Computed values

Cr2SiO5 (space group I4_1/amd, #141) was studied in HSE06, where its calculated minimum direct band gap equals 4.91 eV.

ordered Zr0.5Ti0.5O2 (space group C2/c, #15) was studied in HSE06, where its calculated minimum direct band gap equals 4.85 eV and its calculated band gap including spin-orbit coupling equals 4.74 eV. As measured, Zr0.5Ti0.5O2 (alloy, Pbcn) has a band gap of 3.65 eV (diffuse reflectance at room temperature).

RaCu2O4 (space group P4/mnc) was studied in r2SCAN+U, where its calculated minimum direct band gap equals 1.84 eV.

Li6BeO4 (space group C2/c) was studied in HSE06, where its calculated minimum direct band gap equals 7.29 eV.

strontium calcium silver arsenide (SrCaAg2As2) (space group P-3m1, #164) was studied in HSE06, where its calculated minimum direct band gap equals 0.38 eV.

Within HSE06, CdTe2 (space group Pnnm) is found to have a calculated minimum direct band gap of 0.74 eV.

Within r2SCAN+U, Cr4Ti5GeO18 (space group P1, #1) is found to have a calculated minimum direct band gap of 2.08 eV and a calculated band gap including spin-orbit coupling of 2.00 eV.

Within HSE06, CsKNaAlH2F4 (space group I-4m2, #119) is found to have a calculated minimum direct band gap of 6.98 eV and a calculated band gap including spin-orbit coupling of 6.97 eV.

Within HSE06, bismuth cadmium telluride (Bi2CdTe4) (space group R-3m, #166) is found to have a calculated minimum direct band gap of 0.96 eV.

indium molybdenum oxide (In6MoO12) (space group R-3, #148) was studied in HSE06, where its calculated minimum direct band gap equals 3.82 eV, its calculated band gap including spin-orbit coupling equals 3.74 eV and its volumetric mass density equals 6.98 g cm⁻³.

Within HSE06, Au2SiO3 (space group Cmcm) is found to have a calculated minimum direct band gap of 2.39 eV, a volumetric mass density of 6.58 g cm⁻³ and a formation energy with respect to competing phases of 189 meV atom⁻¹.

cesium magnesium hydride (CsMgH3) (space group P6_3/mmc, #194) was studied in r2SCANh, where its calculated minimum direct band gap equals 4.47 eV and its volumetric mass density equals 2.89 g cm⁻³.

molybdenum oxide (MoO3) (space group R3, #146) was studied in HSE06, where its calculated minimum direct band gap equals 3.97 eV. As measured, MoO3 (orthorhombic alpha-MoO3, Pnma) has a smallest direct gap of 3.2 eV (nanostructure, diffuse reflectance spectroscopy).

tungsten sulfide (W2S7) (space group P3m1, #156) was studied in HSE06+D3, where its calculated minimum direct band gap equals 1.94 eV, its calculated band gap including spin-orbit coupling equals 1.75 eV, its volumetric mass density equals 5.86 g cm⁻³ and its formation energy with respect to competing phases equals 61 meV atom⁻¹.

K2SnSi3O9·H2O (space group P2_12_12_1, #19) was studied in HSE06, where its calculated minimum direct band gap equals 6.05 eV.

Within HSE06, SnGe2Te3 (space group P3m1) is found to have a calculated minimum direct band gap of 0.85 eV.

tungsten oxide (WO3) (space group R3c, #161) was studied in HSE06, where its calculated minimum direct band gap equals 3.53 eV. Experiment gives WO3 (P21/c) a smallest direct gap of 3.5 eV (direct optical gap, photoelectrochemical).

Within r2SCANh, zinc titanium oxide (Zn2Ti3O8) (space group R32, #155) is found to have a calculated minimum direct band gap of 3.62 eV, a volumetric mass density of 4.63 g cm⁻³ and a formation energy with respect to competing phases of 95 meV atom⁻¹. Experiment gives ZnTi1.5O4 (alloy, spinel, Fd-3m) a density of 4.52 g/cm³ (X-ray density).

potassium dysprosium fluoride (KDyF4) (space group P4/mmm, #123) was studied in HSE06 (remark: 4f levels left out), where its calculated minimum direct band gap equals 9.14 eV.

NdAsSe (space group Pnma) was studied in HSE06 (remark: 4f levels left out), where its calculated minimum direct band gap equals 0.96 eV and its calculated band gap including spin-orbit coupling equals 0.51 eV.

cesium potassium thallium fluoride (Cs2KTlF6) (space group Fm-3m, #225) was studied in HSE06, where its calculated minimum direct band gap equals 6.16 eV.

Within HSE06, Sr2CeO4 (space group Pbca) is found to have a calculated minimum direct band gap of 4.23 eV.

Within HSE06, iron gallium nitride (Fe2Ga3N5) (space group I-4m2, #119) is found to have a calculated minimum direct band gap of 2.54 eV and a calculated band gap including spin-orbit coupling of 2.24 eV.

titanium tantalum oxide (TiTaO4) (space group P-42_1m, #113) was studied in HSE06, where its calculated minimum direct band gap equals 2.09 eV, its volumetric mass density equals 7.16 g cm⁻³ and its formation energy with respect to competing phases equals -52 meV atom⁻¹.

Within HSE06, LiAg3Si2O6 (space group C2/m, #12) is found to have a calculated minimum direct band gap of 2.52 eV.

lithium niobite (LiNbO2) was studied in HSE06, where its calculated minimum direct band gap equals 2.41 eV and its calculated band gap including spin-orbit coupling equals 2.34 eV.

Within HSE06, gold sulfide (Au2S) (space group Pn-3m, #224) is found to have a calculated minimum direct band gap of 2.89 eV.

Within r2SCAN+U+rVV10, CuNi3O4 (space group P4122) is found to have a calculated minimum direct band gap of 1.12 eV.

Within HSE06, calcite-type AlBO3 is found to have a calculated minimum direct band gap of 8.06 eV.

Within HSE06, Li3LaAt6 (space group C2/m, #12) is found to have a calculated minimum direct band gap of 3.59 eV.

Within HSE06, rubidium bismuth oxide (RbBiO2) (space group Pbcm, #57) is found to have a calculated minimum direct band gap of 3.78 eV.

ordered Mg2.75Hg0.25As2 (space group C2, #5) was studied in r2SCANh, where its calculated minimum direct band gap equals 1.91 eV, its volumetric mass density equals 3.73 g cm⁻³ and its formation energy with respect to competing phases equals 25 meV atom⁻¹.